First-principles data

Crystal & Space group & Case & measured & Functional & Remark & Result \\
\hline
KBaAs (potassium barium arsenide) & F-43m & cell parameters taken from KBaSb & - & CAM-B3LYP & - & calculated direct gap Eg,dir 4.010 eV; Voigt–Reuss–Hill shear modulus 8.77 GPa; Hill Young's modulus EH 21.10 GPa; elastic stiffness coefficient c11 34.26 GPa; elastic stiffness coefficient c12 0.61 GPa; elastic stiffness coefficient c44 5.49 GPa \\
C26H16O2 & P2_1/c & biaxially strained by +2% in the (010) plane & - & r2SCAN+D3(BJ)-ATM & - & calculated direct gap Eg,dir 2.038 eV \\
ordered Ga0.875Al0.125Te0.125Se0.875 & P3m1 & +0.5% uniaxial deformation along [1-100] & - & HSE06+D3 & - & calculated direct gap Eg,dir 1.512 eV; elastic strain energy -0.397 meV atom⁻¹; uniaxial stress (tension positive) 0.400 GPa \\
Ge2Sn3ZnO6 & P4mm & - & - & r2SCAN+rVV10 & - & calculated direct gap Eg,dir 1.319 eV \\
SrPb2Te3 (strontium lead telluride) & P-3m1 & - & - & HSE06 & - & calculated direct gap Eg,dir 1.718 eV; orientationally averaged effective hole mass (harmonic average) 0.264 m_e \\
Bi3NbO7 (bismuth niobium oxide) & C222_1 & under biaxial strain of +2.4% in the (010) plane, other dimensions fixed & - & DD-RSH-CAM & - & calculated direct gap Eg,dir 3.584 eV \\
ZnTa2O6 (zinc tantalum oxide) & C2 & biaxially strained by +2.4% in the (001) plane & unstrained ZnTa2O6 (Pbcn): band gap = 4.36 eV & HSE06 & - & calculated direct gap Eg,dir 5.498 eV \\
ordered ZnSe0.2Te0.8 & I-4 & - & - & evGW0@r2SCAN & - & calculated direct gap Eg,dir 2.475 eV; median photon energy hν for optical transitions 5.735 eV \\
MgSnZnSe3 (magnesium tin zinc selenide) & P3m1 & - & - & HSE06 & doubtful & calculated direct gap Eg,dir 1.134 eV \\
La2Zr2Se7 (lanthanum zirconium selenide) & Fd-3m & - & - & HSE06 & - & calculated direct gap Eg,dir 1.701 eV \\
CSe2 & Pnma & - & - & DD-r2SCANH & - & calculated direct gap Eg,dir 4.593 eV \\
SrCaSCl2 & P2/m & - & - & SOGGA11-X & - & calculated direct gap Eg,dir 6.662 eV \\
ordered Hf0.75Ti0.25S0.5Se1.5 & P3m1 & - & - & r2SCAN+D3(BJ) & - & calculated direct gap Eg,dir 0.302 eV \\
andalusite (Al2SiO5) & - & external pressure of 4 GPa & Al2SiO5 (andalusite, Pnnm) at ambient pressure: band gap = 9.2 eV (300 K, normal-incidence specular reflectance) & WC & - & calculated direct gap Eg,dir 5.090 eV \\
Zr2TiSn2Se10 (zirconium titanium tin selenide) & P3m1 & - & - & LDA & doubtful: the gap is so narrow that the bands may be crossed or inverted & calculated direct gap Eg,dir 0.187 eV \\
NbOBrI2 & C2/m & external pressure of 2 GPa & - & HSE06+D3 & - & calculated direct gap Eg,dir 1.529 eV \\
C10H6S2 & P-1 & at 1.5 GPa & - & SCC-DFTB+LJ (tight binding) & - & calculated direct gap Eg,dir 2.742 eV \\
MgLi2GeSe4 & I-42m & - & - & HSE06 & - & calculated direct gap Eg,dir 2.748 eV \\
Cs3VTe4 (cesium vanadium telluride) & I-43m & - & - & HSE06 & - & calculated direct gap Eg,dir 1.722 eV; elastic stiffness coefficient c11 23.37 GPa; elastic stiffness coefficient c12 2.93 GPa; elastic stiffness coefficient c44 -3.38 GPa \\
beta-MgMoO4 & - & +1.5% uniaxial deformation along [100] & MgMoO4 (C2/m): optical gap = 4.97 eV (the energy at which the edge's Urbach tails converge, from 100 to 500 K, by optical absorption, on a single crystal) & HSE06 & - & calculated direct gap Eg,dir 5.367 eV; elastic strain energy 0.945 meV atom⁻¹; uniaxial stress (tension positive) 1.653 GPa \\
CaAgSb & Pnma & +0.5% biaxial strain in the (001) plane & - & HSE06 & - & calculated direct gap Eg,dir 0.854 eV; median photon energy hν for optical transitions 3.370 eV; elastic strain energy 0.213 meV atom⁻¹; mean biaxial stress (tension positive) 0.446 GPa \\
PbHfS3 (lead hafnium sulfide) & R-3 & - & - & HSE06 & - & calculated direct gap Eg,dir 2.505 eV; median photon energy hν for optical transitions 5.028 eV \\
C30H36Br2N2O4 & P-1 & - & - & HSE06+D3(BJ) & - & calculated direct gap Eg,dir 2.624 eV; orientationally averaged effective hole mass (harmonic average) 2.789 m_e \\
CuBSeS & P-4 & - & - & HSE06 & - & calculated direct gap Eg,dir 2.608 eV \\
NaLiRaSnSe4 & I-4 & biaxially strained by -2.4% in the (001) plane & - & HSE06 & - & calculated direct gap Eg,dir 3.043 eV; median photon energy hν for optical transitions 6.513 eV; elastic strain energy 6.745 meV atom⁻¹; mean biaxial stress (tension positive) -1.516 GPa \\
Pb3Mg2S5 & R3m & - & - & rev-vdW-DF2 & - & calculated direct gap Eg,dir 1.583 eV \\
Hg4SnTe4Se & Cm & - & - & HSEsol & - & calculated direct gap Eg,dir 0.897 eV \\
ordered GaTe0.5Se0.5 & P-3m1 & - & GaTe0.5Se0.5 (alloy, monoclinic, C2/m): band gap = 1.8 eV (nanostructure, photoluminescence) & HSE12s & doubtful: the result may owe much to the strain of another method's geometry & calculated direct gap Eg,dir 1.067 eV \\
Ca2HgC3N6 & C2/m & - & - & DD-r2SCANH & - & calculated direct gap Eg,dir 3.750 eV \\
C5H12N2S & P2_1/c & - & - & HSEsol & - & calculated direct gap Eg,dir 5.103 eV; orientationally averaged effective hole mass (harmonic average) 3.190 m_e \\
Na2CaBe2F8 & R-3m & - & - & HSE06 & - & calculated direct gap Eg,dir 9.506 eV \\
C8H8N2Se2 & C2/c & at 3 GPa & - & GW (G₀W₀@PBEsol) & - & calculated direct gap Eg,dir 2.197 eV \\